Simulation summary

Q: What does HISS give for a (101) slab of Sc$_2$Rh$_4$Pt$_2$B in I4/mmm (18.4-Å-thick slab) (remark: doubtful: it includes the strain energy of another functional's geometry)?
A: The surface energy σ is 2.27 J/m^2.

Q: What does DFT-PBEsol give for a (100) slab of CaPd$_2$Sn in Pna2$_1$ (7.5-Å-thick slab)?
A: The D(E) averaged from about 0.2 eV below to about 0.2 eV above E$_F$ is 0.545 states/eV per atom.

Q: What does DFT (LDA) give for the (11-20) surface of U2PN2 in P-3m1 (7.5 Å film)?
A: The electron work function is 3.20 eV.

Task: estimate the optPBE-vdW result for the (001) surface of VCr3 in Cmcm (8.1 Å film) (remark: doubtful: it includes the strain energy of another functional's geometry).
Answer: surface energy σ 3.19 J/m^2

Task: estimate the DFT-PBEsol result for Cu incorporated on the Ni sublattice (next to 2 Si and 6 V) in V$_2$CoNi$_2$Si$_4$ in P3m1 (substituted fraction x = 1/8).
Answer: lattice constant a 3.746 angstrom, c-axis lattice parameter 9.809 angstrom, ⟨d$_{NN}$⟩ (dopant site, 8-fold coordination) 2.438 angstrom and ΔV$_{atom}$/V$_{atom}$ 0.251 %

Q: What does r2SCAN+D3(BJ) give for a neutral Te vacancy defect (site 1 of 4) in HfZrSe$_2$Te$_2$ in Pm (24-site supercell, all Δμ = 0 relative to the elemental phases)?
A: The formation enthalpy is 3.36 eV.

Q: What does MS-PBEl give for La2PbGe2 in P4/mbm?
A: The D(E) averaged from about 0.4 eV below to about 0.4 eV above E$_F$ is 0.432 states/eV per atom.

Q: What does DFT-r2SCAN give for Ge$_2$SnSiO$_8$ in P-1?
A: The computed band-gap energy is 2.64 eV.

Task: estimate the DFT-r2SCAN result for a (110) slab of Pd$_8$SnSb$_2$ in C2/m (7.8-Å-thick slab).
Answer: D(E) averaged from about 0.2 eV below to about 0.2 eV above E$_F$ 0.522 states/eV per atom

Q: What does DFT-HSE06 give for a (11-20) slab of Rh$_2$CoAl in P3m1 (6.7-Å-thick slab) (remark: doubtful: it includes the strain energy of another functional's geometry)?
A: The surface energy σ is 1.94 J/m^2.

Q: What does DFT-HSE06 give for Ti$_3$V$_2$N$_4$ in C2/m?
A: The D(E) averaged from about 0.2 eV below to about 0.2 eV above E$_F$ is 0.170 states/eV per atom.

Q: What does DFT-HSE06 give for the (110) surface of MoGaO3 in C2/c (13.4 Å film) (remark: not the ground state)?
A: The maximum atom-resolved spin moment is 1.966 Bohr magnetons.

Q: What does SCAN+rVV10 give for Pb substituting for Ga (site 2 of 3) in In3Ga3SeTe5 in Cm (1 in 9)?
A: The computed energy separation between the highest filled and lowest empty states is 0.000 eV.

Q: What does DFT-r2SCAN give for Mg3Sc6O in R-3m?
A: The D(E) averaged from about 0.4 eV below to about 0.4 eV above E$_F$ is 1.228 states/eV per atom.

Task: estimate the DFT-r2SCAN result for a (11-20) slab of AgZnGa in P3m1 (4.4-Å-thick slab).
Answer: electron work function 4.36 eV

Q: What does DFT-HSE06 give for Ca$_3$Co$_2$O$_6$ in R-3c (remark: doubtful)?
A: The computed largest energy gap near the Fermi level is 2.199 eV.
Experiment gives Ca3Co2O6 (R-3c) a band gap of 1.35 eV (film, UV-visible absorption).